First-principles data

With HSE06 hybrid DFT, we obtain for MgZn3O4 [Cmcm] a computed widest gap in the density of states around EF of 3.205 eV and a computed gap between the highest occupied and lowest unoccupied levels of 3.205 eV. As measured, MgZn3O4 (alloy, P63mc) has a band gap of 3.83 eV (film, optical absorption).
With r²SCAN+rVV10, we obtain for Co incorporated on the Zn sublattice (Co_Zn) in ilmenite-type GeO3Zn [R-3, rhombohedral] (25% Co doping) a computed widest gap in the density of states around EF of 1.673 eV and a computed gap between the highest occupied and lowest unoccupied levels of 1.673 eV.
With r²SCAN+SOC, we obtain for a neutral Hf interstitial in Hf2Mo2C3 [P-1] (35-atom cell) a density of states within about 0.4 eV of the Fermi energy of 0.373 states/eV per atom.
Calculations on the (110) surface of intermetallic Fe2IrAl3 [P4/mmm, tetragonal] (4.1 Å thick film) with MACE-MPA-0 (machine-learned potential) yield an E_surf of 1.72 J/m^2.
With HSE06 hybrid DFT, we obtain for the (11-20) surface of GeNiO3 [R-3, rhombohedral] (4.9 Å thick film) a net magnetic moment μ of 0.40 μ_B/atom.
Calculations on In incorporated on the Pb sublattice (In_Pb) in CsNaPbF6 (cesium sodium lead fluoride) [P312, trigonal] (25% In doping) with r2SCAN meta-GGA yield a net magnetic moment of the simulation cell (spin only) of 1 μB and a largest local magnetic moment (spin contribution) of 0.155 μB.
With PBEsol+DMFT, we obtain for Si incorporated on the Al sublattice (Si_Al) (site 1 of 2) in intermetallic RhNiAl2 [P4/mmm, tetragonal] (sublattice concentration 1/12) a maximum dynamically screened moment of a d shell in the paramagnetic state of 0.097 μB and a largest unscreened (instantaneous) d-shell local moment of 1.097 μB.
With DFT (PBEsol), we obtain for Ta incorporated on the Sn sublattice (Ta_Sn) in CaSnO3 (calcium tin oxide) [R-3, rhombohedral] (sublattice concentration 1/6) a computed widest gap in the density of states around EF of 2.702 eV and a computed gap between the highest occupied and lowest unoccupied levels of 0.000 eV. In experiments on undoped CaSnO3 (R-3), the band gap is 4.4 eV (powder, optical absorption).
Calculations on Sb incorporated on the S sublattice (Sb_S) (site 3 of 3) in CdMgSSe [P3m1, trigonal] (sublattice concentration 1/9) with HSE12 yield a computed widest gap in the density of states around EF of 1.097 eV, a computed gap between the highest occupied and lowest unoccupied levels of 1.097 eV, a net magnetic moment of the simulation cell (spin only) of 1 μB and a largest local magnetic moment (spin contribution) of 0.334 μB.
Calculations on the (11-20) surface of YTaN2 (yttrium tantalum nitride) [P63/mmc, hexagonal] (6.3 Å thick film) with DFT (PBEsol) yield an E_surf of 2.53 J/m^2.
With DFT (PBEsol), we obtain for the (100) surface of FePdP (iron palladium phosphide) [P4/nmm, tetragonal] (5.4 Å thick film) a net magnetic moment μ of 0.57 μ_B/atom.
Calculations on the (101) surface of intermetallic PtCu2 [I41/amd, tetragonal] (10.9 Å thick film) with MS-PBEl yield a work function of 4.89 eV.
With r2SCAN meta-GGA, we obtain for double perovskite Ba2LuO6Sb a lattice parameter a of 8.364 Å.
With r²SCAN+D3(BJ), we obtain for Br2Cl2Re [Immm, orthorhombic] a lattice parameter a of 6.687 Å, a b lattice parameter of 7.992 Å and a lattice parameter c of 9.319 Å.
Calculations on Na2UO3 (sodium uranium oxide) [C2/m, monoclinic] with vdW-DF2 yield a largest local magnetic moment (spin contribution) of 1.972 μB.
With DFT (PBEsol), we obtain for Sn incorporated on the Ti sublattice (Sn_Ti) (site 1 of 4) in C3N4Ti4V3 [R3m, rhombohedral] (8.33% Sn doping) (remark: doubtful: the cell isn't fully relaxed) a density of states within about 0.4 eV of the Fermi energy of 0.447 states/eV per atom.
With HSE06 hybrid DFT, we obtain for the (010) surface of intermetallic Ca2Pd2Bi [C2/c, monoclinic] (11.3 Å thick film) a work function of 3.55 eV.
With vdW-DF, we obtain for intermetallic Au7Cd2Ag [Cm, monoclinic] (remark: doubtful: it includes the strain energy of another functional's geometry) an E_f of -0.06 eV atom⁻¹.
Calculations on W2MoCrC4 (tungsten molybdenum chromium carbide) [P-62m, hexagonal] with vdW-DF2 (remark: doubtful: it includes the strain energy of another functional's geometry) yield an E_f of 0.14 eV atom⁻¹.
Calculations on S substituting for O (4-fold site) in BaSiP2O8 [C2/m] (1 in 24) with HSE06 hybrid DFT yield a lattice parameter a of 8.072 Å, a b lattice parameter of 4.970 Å, a lattice parameter c of 7.823 Å, an average distance from the impurity site to its closest neighbour of 1.984 Å and a change in average atomic volume of 3.431 %.
With SOGGA11, we obtain for a neutral Y-on-Sc antisite defect (Y_Sc) in intermetallic Y3Sc2 [R-3m, rhombohedral] (yttrium-rich, 35 atoms/cell) (remark: doubtful: it includes the strain energy of another functional's geometry) an E_form of 0.31 eV.
With DFT-LDA, we obtain for a neutral vacancy on the Ge sublattice (V_Ge) (site 6 of 10) in CGe10Si5 [Pm, monoclinic] (64-atom simulation cell) a density of states within about 0.4 eV of the Fermi energy of 0.141 states/eV per atom.
With DFT (PBEsol), we obtain for Be2GeP4Sn [I-4, tetragonal] a conduction-band effective mass of 0.33 mₑ.
Calculations on Ga3Al2P3Sb2 [Imm2] with DFT (PBEsol) yield a conduction-band effective mass of 0.19 mₑ.